MACE-MPA-0 (machine-learned potential) predicts that ordered MgSe0.4Te0.6 (space group I-4m2, tetragonal) has an enthalpy of formation of -1.0 eV per atom.
rVV10 gives NbMoSSe3 (space group P3m1) a V/N of 21 Å³/atom.
MVS predicts that Al3N2Sb (space group I-4m2, tetragonal) has an electronic density of states near the Fermi level (within about 0.2 eV) of 0.267 states/eV per atom.
DFT (PBEsol) predicts that silicon (Si) (space group C2/m, monoclinic) (at 0.5 GPa) has a V/N of 21 Å³/atom. In the lab, Si (Fd-3m) at ambient pressure shows a volume of 20.02 Å³/atom (diffraction).
DFT (PBEsol) gives beryllium selenide (BeSe) (space group P63/mmc, hexagonal) a C33 of 196.2 GPa, a C44 of 15.01 GPa, a ν_VRH of 0.353, an isotropic aggregate VP of 5.209 km/s, a speed of sound (shear waves, polycrystal) of 2.484 km/s and a Debye temperature from elastic wave velocities of 341.7 K.
HSE06 hybrid DFT predicts that intermetallic IrAl2 (space group Immm, orthorhombic) has a lowest zone-center optical phonon frequency (negative if imaginary) of 173.9 cm⁻¹.
PET-OMAD-S (machine-learned potential) gives AuGaSTe (space group I212121) (remark: without LO-TO splitting) a highest optical phonon frequency at Γ of 302 cm⁻¹.
rVV10 gives NiAs-type titanium monoselenide (space group P63/mmc, hexagonal) (+2% biaxial strain in the (11-20) plane, other dimensions held) (remark: doubtful) an average Fermi velocity of 2.183 10⁵ m/s.
MACE-MPA-0 (machine-learned potential) gives calcium bismuth oxide (Ca5Bi2O2) (space group P4/mmm, tetragonal) a shear modulus (VRH average) of 28.65 GPa, a polycrystalline Young's modulus (Hill) of 70.76 GPa, a C11 of 68.06 GPa, a C12 of 44.22 GPa, a C13 of 22.45 GPa and a C33 of 85.74 GPa.
HSE06 hybrid DFT gives beta-Ga2O3 (space group C2/m) (-2% biaxial strain in the (001) plane) a theoretical VBM–CBM gap of 4.4 eV. Measurements on unstrained Ga2O3 (C2/m) find a band gap of 4.8 eV.
HSE06 hybrid DFT gives CdB2PbO6 (space group R-3, rhombohedral) a CBM effective mass of 0.52 m_e.
PET-MAD-S 1.6+D3(BJ) (machine-learned potential) predicts that LaH2Br (space group R-3m) has a bulk modulus K of 34 GPa.